Computed values

- SrTiO3 in Imma: CHGNet 0.3.0 (machine-learned potential) average volume per atom 12.3 Å^3/atom [experimental value: SrTiO3 (Pm-3m): volume 11.85 Å³/atom (diffraction)]